First-principles data

## Cr2SiO4 [Fddd]
r2SCAN+U results
highest phonon frequency: 1014 cm-1
highest longitudinal phonon frequency at gamma: 1004 cm-1
mean phonon frequency: 431 cm-1
Debye temperature of the mean phonon frequency: 826 K
widest phonon gap: 273 cm-1
zero point energy: 80.1 meV/atom

## VSiO(PO4)2 [P4/ncc]
r2SCAN+U results
highest phonon frequency: 1332 cm-1
highest longitudinal phonon frequency at gamma: 1332 cm-1
mean phonon frequency: 543 cm-1
Debye temperature of the mean phonon frequency: 1042 K
widest phonon gap: 138 cm-1
zero point energy: 101.0 meV/atom

## MgInF5 [C2/c]
DFT-r2SCAN results
highest phonon frequency: 680 cm-1
highest longitudinal phonon frequency at gamma: 680 cm-1
mean phonon frequency: 286 cm-1
Debye temperature of the mean phonon frequency: 549 K
widest phonon gap: 0 cm-1
zero point energy: 53.2 meV/atom

## copper chromium tin sulfide Cu2Cr3SnS8 [R-3m]
DFT-r2SCAN results
highest phonon frequency: 374 cm-1
mean phonon frequency: 231 cm-1
Debye temperature of the mean phonon frequency: 443 K
widest phonon gap: 10 cm-1
zero point energy: 42.9 meV/atom
isochoric specific heat at 298 K: 0.473 J/(g K)

## barium rhenium oxide Ba2ReO5 [Pnma]
DFT-r2SCAN results
remark: may be too low, without LO-TO splitting
highest phonon frequency: 799 cm-1

## CaMgGe2O6 [C2/c]
DFT-r2SCAN results
highest phonon frequency: 904 cm-1
highest longitudinal phonon frequency at gamma: 886 cm-1
mean phonon frequency: 396 cm-1
Debye temperature of the mean phonon frequency: 759 K
widest phonon gap: 159 cm-1
zero point energy: 73.6 meV/atom

## Ti3Ta2C4 [C2/m]
DFT-r2SCAN results
highest phonon frequency: 721 cm-1
mean phonon frequency: 406 cm-1
Debye temperature of the mean phonon frequency: 779 K
widest phonon gap: 129 cm-1
zero point energy: 75.6 meV/atom
isochoric specific heat at 298 K: 0.290 J/(g K)

## potassium tin chloride KSn2Cl5 [I4/mcm]
r2SCAN+rVV10 results
highest phonon frequency: 264 cm-1
highest longitudinal phonon frequency at gamma: 263 cm-1
mean phonon frequency: 119 cm-1
Debye temperature of the mean phonon frequency: 228 K
widest phonon gap: 0 cm-1
zero point energy: 22.1 meV/atom

## CsSH [I4/m]
r2SCAN+rVV10 results
highest phonon frequency: 2511 cm-1
mean phonon frequency: 449 cm-1
Debye temperature of the mean phonon frequency: 862 K
widest phonon gap: 1912 cm-1
zero point energy: 83.5 meV/atom
isochoric specific heat at 298 K: 0.357 J/(g K)

## Ag2GeO3 [P2_12_12_1]
DFT-r2SCAN results
highest phonon frequency: 815 cm-1
highest longitudinal phonon frequency at gamma: 815 cm-1
mean phonon frequency: 298 cm-1
Debye temperature of the mean phonon frequency: 572 K
widest phonon gap: 158 cm-1
zero point energy: 55.5 meV/atom

## barium magnesium rhodium oxide Ba3MgRhO6 [R-3c]
DFT-r2SCAN results
remark: may be too low, without LO-TO splitting
highest phonon frequency: 600 cm-1

## BeCdGe2As4 [I-4]
DFT-r2SCAN results
highest phonon frequency: 473 cm-1
highest longitudinal phonon frequency at gamma: 473 cm-1
mean phonon frequency: 203 cm-1
Debye temperature of the mean phonon frequency: 390 K
widest phonon gap: 159 cm-1
zero point energy: 37.8 meV/atom

## lithium radium yttrium sulfide LiRaYS3 [Cmcm]
DFT-r2SCAN results
highest phonon frequency: 449 cm-1
highest longitudinal phonon frequency at gamma: 449 cm-1
mean phonon frequency: 205 cm-1
Debye temperature of the mean phonon frequency: 394 K
widest phonon gap: 49 cm-1
zero point energy: 38.2 meV/atom

## titanium tin sulfide TiSnS4 [C2/m]
r2SCAN+rVV10 results
remark: has imaginary modes; may be too low, without LO-TO splitting
highest phonon frequency: 381 cm-1

## LiSr3As2H [Pnma]
DFT-r2SCAN results
highest phonon frequency: 918 cm-1
mean phonon frequency: 249 cm-1
Debye temperature of the mean phonon frequency: 478 K
widest phonon gap: 325 cm-1
zero point energy: 46.4 meV/atom
isochoric specific heat at 298 K: 0.354 J/(g K)

## cadmium zinc sulfide CdZnS2 [Cm]
DFT-r2SCAN results
highest phonon frequency: 331 cm-1
highest longitudinal phonon frequency at gamma: 331 cm-1
mean phonon frequency: 192 cm-1
Debye temperature of the mean phonon frequency: 368 K
widest phonon gap: 57 cm-1
zero point energy: 35.7 meV/atom

## NiPt2O6 [P-31m]
r2SCAN+U results
remark: may be too low, without LO-TO splitting
highest phonon frequency: 653 cm-1

## CoAs [Pnma]
DFT-r2SCAN results
highest phonon frequency: 305 cm-1
mean phonon frequency: 196 cm-1
Debye temperature of the mean phonon frequency: 375 K
widest phonon gap: 0 cm-1
zero point energy: 36.4 meV/atom
isochoric specific heat at 298 K: 0.344 J/(g K)
observed: Debye temperature 397 K (orthorhombic MnP-type, single crystal, calorimetric, heat capacity)

## Na(C2H5O2N)(NO3) [Cc]
DFT-r2SCAN results
highest phonon frequency: 3428 cm-1
highest longitudinal phonon frequency at gamma: 3428 cm-1
mean phonon frequency: 975 cm-1
Debye temperature of the mean phonon frequency: 1869 K
widest phonon gap: 1273 cm-1
zero point energy: 181.2 meV/atom

## lutetium tantalum oxide Lu2Ta2O7 [Fd-3m]
DFT-r2SCAN results
remark: has imaginary modes; may be too low, without LO-TO splitting
highest phonon frequency: 724 cm-1

## SrZn(OH)4·H2O [P-1]
DFT-r2SCAN results
highest phonon frequency: 3801 cm-1
highest longitudinal phonon frequency at gamma: 3801 cm-1
mean phonon frequency: 928 cm-1
Debye temperature of the mean phonon frequency: 1780 K
widest phonon gap: 1180 cm-1
zero point energy: 172.5 meV/atom

## strontium magnesium gallium nitride SrMg2Ga2N4 [Cm]
DFT-r2SCAN results
highest phonon frequency: 742 cm-1
highest longitudinal phonon frequency at gamma: 737 cm-1
mean phonon frequency: 361 cm-1
Debye temperature of the mean phonon frequency: 693 K
widest phonon gap: 7 cm-1
zero point energy: 67.2 meV/atom

## MgPSe2S [C2/m]
r2SCAN+rVV10 results
highest phonon frequency: 570 cm-1
highest longitudinal phonon frequency at gamma: 564 cm-1
mean phonon frequency: 230 cm-1
Debye temperature of the mean phonon frequency: 441 K
widest phonon gap: 72 cm-1
zero point energy: 42.8 meV/atom

## magnesium chromium vanadium sulfide Mg2Cr3VS8 [R-3m]
DFT-r2SCAN results
highest phonon frequency: 412 cm-1
highest longitudinal phonon frequency at gamma: 403 cm-1
mean phonon frequency: 251 cm-1
Debye temperature of the mean phonon frequency: 482 K
widest phonon gap: 13 cm-1
zero point energy: 46.7 meV/atom